formula; symmetry; case; functional; remark; result; expt.
rhombohedral Zn2AlInP2S2; No. 160; superlattice with a 2 + 2 repeat; BLYP; -; computed Eg 0.74 eV; -
trigonal HfTiSe2TeS; No. 156; superlattice with a 2 + 2 repeat; LDA; doubtful: it includes the strain energy of another functional's geometry; heat of formation -1.18 eV per atom; -
palladium; -; -; MS2; -; "polarization-averaged intraband plasma energy 7.497 eV; orientationally averaged ρλ figure of merit 4.533 10⁻¹⁶ Ω m²"; plasma energy 6.5 eV (crystalline, Drude fit)
CuPt-ordered GaP0.5As0.5; No. 160; -; WC; -; heat of formation -0.35 eV per atom; -
CdAs2; I4122; -; r2SCAN; -; "unit cell dimension a 8.052 Å; lattice parameter c 4.711 Å; crystallographic density Dx 5.703 g/cm³; mean nearest-neighbour (NN) spacing 2.537 Å; average distance between Cd and its 4 nearest neighbours 2.724 Å"; a = 7.954, c = 4.678 Å, density 5.8 g/cm³ (directly measured)
MoSTe; -; sheet, bilayer, parallel stacking, Te above a hollow site; PBE+D3(BJ); doubtful; electron affinity (EA) 5.80 eV; -
trigonal Co3Ni3N2; No. 150; superlattice with a 1 + 1 repeat; SCAN; -; net magnetic moment μ 0.43 μ_B/atom; -
MoTe2; -; sheet, two layers, turned 180°, Te over a hollow; HSE06@PBE; -; ionization potential 4.96 eV; -